Computed values

DFT (PBEsol) predicts that α-quartz SiO2 has a volume of 13 Å³ per atom. Measurements on it find a volume of 12.62 Å³/atom (diffraction).
rev-vdW-DF2 predicts that a sheet of GeBiSbTe4 (R3m) (1 layer) (remark: doubtful) has a cleavage energy of 0.4 J/m².